Calculated properties

## Cd4Al6O12S [I-43m], neutral Cd-on-Al antisite, 46-atom cell
GW (G0W0@r2SCAN) results
calculated largest spacing between adjacent energy levels near the Fermi level: 2.361 eV

## ringwoodite (dimagnesium silicate), Bi substituting for Mg, 25% Bi
SCAN results
calculated largest spacing between adjacent energy levels near the Fermi level: 1.240 eV
calculated gap between the highest occupied and lowest unoccupied levels: 0.356 eV
observed: undoped Mg2SiO4 (forsterite, Pnma): band gap = 8.8 eV (298 K, approximate value)

## ordered Sc₀.₂₅In₀.₅Al₀.₂₅N [P3m1], Sn substituting for Al, 1 in 4
HSE06 results
calculated largest spacing between adjacent energy levels near the Fermi level: 1.370 eV
calculated gap between the highest occupied and lowest unoccupied levels: 0.000 eV

## ordered PbS₀.₅Se₀.₂₅Te₀.₂₅ [Pmm2]
HSE06 results
calculated largest spacing between adjacent energy levels near the Fermi level: 0.649 eV
calculated gap between the highest occupied and lowest unoccupied levels: 0.649 eV

## chalcopyrite ZnSiAs2 [I-42d], Hg substituting for Zn, 1 in 16
HSE06 results
calculated largest spacing between adjacent energy levels near the Fermi level: 1.823 eV
calculated gap between the highest occupied and lowest unoccupied levels: 1.823 eV
observed: undoped ZnSiAs2 (chalcopyrite, I-42d): band gap = 1.7 eV (300 K, direct)

## potassium metaborate [R-3c], Si substituting for B, 1 in 12
HSE06 results
calculated largest spacing between adjacent energy levels near the Fermi level: 3.656 eV
calculated gap between the highest occupied and lowest unoccupied levels: 1.793 eV
total magnetization of the cell: 1 μB
highest spin magnetic moment among all atomic sites: 0.064 μB

## LiBaP [P63/mmc], neutral F interstitial, 24-atom cell
HSE06 results
calculated largest spacing between adjacent energy levels near the Fermi level: 1.330 eV
calculated gap between the highest occupied and lowest unoccupied levels: 0.125 eV
total magnetization of the cell: 1 μB
highest spin magnetic moment among all atomic sites: 0.294 μB

## ordered Cd₀.₄Zn₀.₆S₀.₄Se₀.₆ [Imm2], Sb substituting for Zn (next to 2 S and 2 Se), 1 in 9
HSE06 results
calculated largest spacing between adjacent energy levels near the Fermi level: 1.065 eV
calculated gap between the highest occupied and lowest unoccupied levels: 0.324 eV
total magnetization of the cell: 1 μB
highest spin magnetic moment among all atomic sites: 0.438 μB

## ZnAl2O4 spinel [Fd-3m]
HSE06 results
calculated largest spacing between adjacent energy levels near the Fermi level: 5.989 eV
calculated gap between the highest occupied and lowest unoccupied levels: 5.989 eV

## CuBS₂ [I-42d], Ta substituting for Cu, 1 in 8
r2SCAN results
calculated largest spacing between adjacent energy levels near the Fermi level: 0.991 eV
calculated gap between the highest occupied and lowest unoccupied levels: 0.240 eV
observed: CuBS2 (I-42d): optical gap = 3.61 eV (at an unstated temperature, by diffuse reflectance, on a powder)

## CaCu₂O₂ [I4₁/amd]
mBJ results
calculated largest spacing between adjacent energy levels near the Fermi level: 1.971 eV
calculated gap between the highest occupied and lowest unoccupied levels: 1.971 eV

## LiMnBO3 [P-6], Pd substituting for Li, 1 in 6
r2SCAN results
remark: not the ground state
calculated largest spacing between adjacent energy levels near the Fermi level: 1.263 eV
calculated gap between the highest occupied and lowest unoccupied levels: 0.718 eV

## VGeO₄ [I-4]
HISS results
remark: doubtful
calculated largest spacing between adjacent energy levels near the Fermi level: 4.074 eV

## rhombohedral Ba₂BiTaO₆
r2SCANh results
calculated largest spacing between adjacent energy levels near the Fermi level: 3.572 eV
calculated gap between the highest occupied and lowest unoccupied levels: 3.572 eV
observed: Ba2BiTaO6 (R-3): band gap = 3.2 eV (film, 40 nm, optical absorption)

## monoclinic Y2O3 [C2/m], Ge substituting for O (site 3 of 5), 1 in 27
HSE06 results
calculated largest spacing between adjacent energy levels near the Fermi level: 2.205 eV
calculated gap between the highest occupied and lowest unoccupied levels: 1.311 eV
total magnetization of the cell: 2 μB
highest spin magnetic moment among all atomic sites: 0.754 μB
observed: undoped Y2O3 (Ia-3): band gap = 5.6 eV (approximate)

## Mg15CdGe8O32 [R-3m]
HSE06 results
calculated largest spacing between adjacent energy levels near the Fermi level: 4.687 eV
calculated gap between the highest occupied and lowest unoccupied levels: 4.687 eV

## CaMnSi2O6 [C2/c], Ga substituting for Si, 1 in 8
HSE06 results
remark: not the ground state
calculated largest spacing between adjacent energy levels near the Fermi level: 2.720 eV
calculated gap between the highest occupied and lowest unoccupied levels: 0.372 eV
total magnetization of the cell: 19 μB
highest spin magnetic moment among all atomic sites: 4.407 μB

## MgAg₂GeS₄ [Pmn2₁]
HSE06 results
calculated largest spacing between adjacent energy levels near the Fermi level: 2.210 eV
calculated gap between the highest occupied and lowest unoccupied levels: 2.210 eV

## MgY₂HfO₆ [R3], Se substituting for O (site 1 of 2), 1 in 24
HSE06 results
calculated largest spacing between adjacent energy levels near the Fermi level: 5.203 eV
calculated gap between the highest occupied and lowest unoccupied levels: 5.203 eV

## germanium(II) fluoride [P2₁2₁2₁]
BEEF-vdW results
calculated largest spacing between adjacent energy levels near the Fermi level: 4.275 eV
calculated gap between the highest occupied and lowest unoccupied levels: 4.275 eV

## ordered ZnS₀.₁₂₅Se₀.₅Te₀.₃₇₅ [Pm], neutral Te monovacancy (site 2 of 3), 32-atom cell
DSH results
calculated largest spacing between adjacent energy levels near the Fermi level: 1.883 eV
calculated gap between the highest occupied and lowest unoccupied levels: 1.883 eV

## double perovskite Sr₂CoNbO₆ [Fm-3m]
sX-LDA results
calculated largest spacing between adjacent energy levels near the Fermi level: 4.250 eV
calculated gap between the highest occupied and lowest unoccupied levels: 4.250 eV

## Mg₃Cd₃S₂Te₄ [P1], neutral Te-on-Cd antisite defect (site 1 of 3), 36-atom cell
HISS+SOC results
calculated largest spacing between adjacent energy levels near the Fermi level: 1.996 eV
calculated gap between the highest occupied and lowest unoccupied levels: 1.996 eV

## ordered Li₂MnBr₃.₅Cl₀.₅ [Imm2], middle pair
PBEsol results
calculated largest spacing between adjacent energy levels near the Fermi level: 1.479 eV
calculated gap between the highest occupied and lowest unoccupied levels: 1.479 eV

## ordered Hg₀.₅Zn₀.₅Se [P1], neutral Zn-on-Hg antisite defect (site 1 of 2), 32-atom cell
evGW@r2SCAN results
calculated largest spacing between adjacent energy levels near the Fermi level: 0.754 eV
calculated gap between the highest occupied and lowest unoccupied levels: 0.754 eV

## SiBiTe₃, neutral Si-on-Bi antisite defect in a sheet, 30-atom cell
HISS results
calculated largest spacing between adjacent energy levels near the Fermi level: 0.939 eV
highest spin magnetic moment among all atomic sites: 0.178 μB

## K₂MnSe₂ [Ibam], neutral interstitial H atom, 30-atom cell
HSE06 results
remark: not the ground state
calculated largest spacing between adjacent energy levels near the Fermi level: 2.064 eV
calculated gap between the highest occupied and lowest unoccupied levels: 2.064 eV
total magnetization of the cell: 29 μB
highest spin magnetic moment among all atomic sites: 4.461 μB

## pyrite-type SiN₂, Au substituting for Si, 1 in 8
HSE06 results
calculated largest spacing between adjacent energy levels near the Fermi level: 2.660 eV
total magnetization of the cell: 1 μB
highest spin magnetic moment among all atomic sites: 0.344 μB

## rock-salt zinc monoxide [Fm-3m]
HISS results
calculated largest spacing between adjacent energy levels near the Fermi level: 3.887 eV
calculated gap between the highest occupied and lowest unoccupied levels: 3.887 eV
observed: ZnO (phase not stated): band gap = 3.4 eV (intrinsic, undoped)

## ordered Ga₀.₇₅Al₀.₂₅N [I-42m], neutral Al monovacancy, 32-atom cell
HSE06 results
remark: doubtful: the moment doesn't fit the electron count, so bands are partly filled on this k-mesh
calculated largest spacing between adjacent energy levels near the Fermi level: 2.110 eV
calculated gap between the highest occupied and lowest unoccupied levels: 0.000 eV
total magnetization of the cell: 0.500 μB
highest spin magnetic moment among all atomic sites: 0.097 μB
observed: Ga0.75Al0.25N (alloy, P63mc): band gap = 3.95 eV (film, 106 nm, 300 K, spectroscopic ellipsometry)

## In3AlP3As [R3m], neutral P vacancy (site 5 of 6), 48-atom cell
PBEsol results
calculated largest spacing between adjacent energy levels near the Fermi level: 0.214 eV
calculated gap between the highest occupied and lowest unoccupied levels: 0.000 eV

## wurtzite indium monophosphide [P6₃mc], Re substituting for In, 1 in 18
HSE06 results
calculated largest spacing between adjacent energy levels near the Fermi level: 0.958 eV
calculated gap between the highest occupied and lowest unoccupied levels: 0.958 eV
observed: InP (P63mc): band gap = 1.42 eV (nanostructure, 300 K, photoluminescence)